MACE-MPA-0 (machine-learned potential) run on Ag2NbZr3 (space group P4/mmm, #123) finished: bulk modulus = 107 GPa
DFT-r2SCAN run on InAl2NP2 (space group Cm) finished: lowest optical phonon at the zone centre (negative if imaginary) = 101.9 cm⁻¹
DFT-HSE06 run on Sn3CuBa (space group I4mm, #107), biaxially strained by +1% in the (100) plane (remark: without LO-TO splitting) finished: highest zone-center phonon frequency = 164 cm-1
MACE-MPA-0 (machine-learned potential) run on delafossite silver indium oxide (remark: without LO-TO splitting) finished: highest zone-center phonon frequency = 522 cm-1; vs experiment: highest zone-centre phonon = 614 cm⁻¹ (3-layer polytype, powder, Raman)
GFN1-xTB (tight binding) run on InAl2P3 (space group P6_322, #182) finished: volume = 19 Å³/atom
GW (G0W0 from r2SCAN) run on BAl4As4Sb (space group Imm2) finished: computed band gap = 1.3 eV
r2SCAN+D3(BJ) run on InSbS3 (space group Cmc2_1, #36), uniaxial strain ε = -2.4% along [010] finished: lowest optical phonon at the zone centre (negative if imaginary) = 31.68 cm⁻¹
PET-OMat-S (machine-learned potential) run on TiLi2Na2O4 (space group C2/m, #12) (remark: without LO-TO splitting) finished: highest zone-center phonon frequency = 629 cm-1